Ti₂S₃Se, 2D sheet
functional: DFT-HSE06
calculated band gap: 1.1 eV

TlAlSSe (R3m), +1.5% biaxial strain in the (0001) plane
functional: optB88-vdW
remark: doubtful: so small a gap may close between the k-points
calculated band gap: 0.0 eV

Ti₄CN₃ (No. 221), under an applied pressure of 5 GPa
functional: DFT-PBEsol
lowest optical phonon at the zone centre (negative if imaginary): 284.6 cm⁻¹

lanthanum hexaboride (No. 221)
functional: DFT-PBEsol
volume: 10 Å³/atom
observed: volume 10.26 Å³/atom (diffraction)

beta-iron monoboride (No. 62), magnetic ordering: ferromagnetic
functional: AM05
magnetic moment: 0.5 μB/atom
observed: FeB (Pnma): saturation moment per atom 0.56 μB (extrapolated to 0 K)

Mo₂SSe₂Te (No. 6)
functional: PET-OMat-S+D3(BJ) (machine-learned potential)
shear modulus (Hill average): 35.17 GPa
Young's modulus (Hill average): 87.59 GPa
Poisson's ratio (Hill average): 0.245

LaY₄N₅ (No. 166), (0001) plane strained biaxially by -1%
functional: DFT-PBE
energy relative to the unstrained cell: 3.202 meV/atom
mean in-plane stress, positive in tension: -3.365 GPa

TmAs (Fm-3m), on the lattice of TmSb
functional: DFT-PBEsol
remark: doubtful: the cells may be in different spin or electronic states, so their differences needn't come from the stated change
density of states within about 0.2 eV of the Fermi level: 6.461 states/eV per atom
mean Fermi velocity: 0.580 10⁵ m/s
spin polarisation near the Fermi level: -91.79 %
largest spin moment on one atom: 1.452 μB

HgZnS2 (P3m1), -1.6% uniaxial strain along [0001]
functional: rSCAN
calculated band gap: 0.9 eV

CdZnSeTe (No. 25)
functional: HSE06@PBE
calculated band gap: 1.2 eV

Bi₃Sb₂Te₅ (No. 166), uniaxially strained by +1% along [0001]
functional: DFT-PBEsol
volume: 31 Å³/atom

TiCo₆Ge₆ (No. 191), (112̄0) plane strained biaxially by -1.2%
functional: CHGNet 0.3.0 (machine-learned potential)
volume: 13 Å³/atom

In₆NP₃Sb₂ (No. 156), uniaxially strained by -2.4% along [11̄00]
functional: DFT-r2SCAN
lattice constant a: 4.148 Å
lattice constant c: 21.05 Å
density: 5.411 g/cm³
mean distance to the nearest neighbour: 2.506 Å
shortest distance from P to its first shell of neighbours: 2.516 Å
longest distance from P to its first shell of neighbours: 2.598 Å

InScS3 (P63/mmc)
functional: DFT (LDA)
remark: without LO-TO splitting
highest zone-center phonon: 426 cm-1

Li2SrTa2S7 (I4/mmm), on the lattice of Li2SrTa2Se7
functional: DFT-PBEsol
mean distance to the nearest neighbour: 2.540 Å
mean distance from the S site to its first shell of neighbours: 2.606 Å

HfZrNb₂N₄ (No. 25), (001) plane strained biaxially by -1%
functional: DFT-r2SCAN
density of states within about 0.2 eV of the Fermi level: 0.413 states/eV per atom
energy relative to the unstrained cell: 4.646 meV/atom
mean in-plane stress, positive in tension: -6.575 GPa

VTaC₂ (No. 123)
functional: DFT-PBE
density of states within about 0.2 eV of the Fermi level: 0.507 states/eV per atom
mean Fermi velocity: 5.154 10⁵ m/s

Sr2SnTiO6 (P4/mmm)
functional: DFT-r2SCAN
volume: 13 Å³/atom

Ba₂TiSnO₆ (No. 123), (100) plane strained biaxially by -0.8%
functional: DFT-PBE
lattice constant c: 8.105 Å
density: 6.544 g/cm³
mean distance to the nearest neighbour: 2.174 Å
shortest distance from Ti to its first shell of neighbours: 1.948 Å
longest distance from Ti to its first shell of neighbours: 2.065 Å
strain normal to the (100) plane: 0.563 %

Mg₂GeSiO₆ (No. 146)
functional: PBE0@PBE
calculated band gap: 7.5 eV

CaAl₂HfO₆ (No. 123)
functional: MACE-MPA-0 (machine-learned potential)
shear modulus (Hill average): 117.2 GPa
Young's modulus (Hill average): 291.6 GPa
elastic constant C11: 326.9 GPa
elastic constant C12: 127.8 GPa
elastic constant C13: 109.6 GPa
elastic constant C33: 362.7 GPa

InGaN₂ (No. 115)
functional: DFT (LDA)
calculated smallest direct gap: 0.445 eV
observed: In0.5Ga0.5N (alloy, wurtzite, P63mc): band gap 1.75 eV (film, 295 K, optical absorption)

Zr₃SiO₈ (No. 38)
functional: DFT (LDA)
remark: doubtful
electron effective mass: 1.28 m_e

cubic boron arsenide (No. 216), shear strain of +1.12% between the [110] and [001] directions
functional: DFT-r2SCAN
remark: doubtful
electron effective mass: 0.29 m_e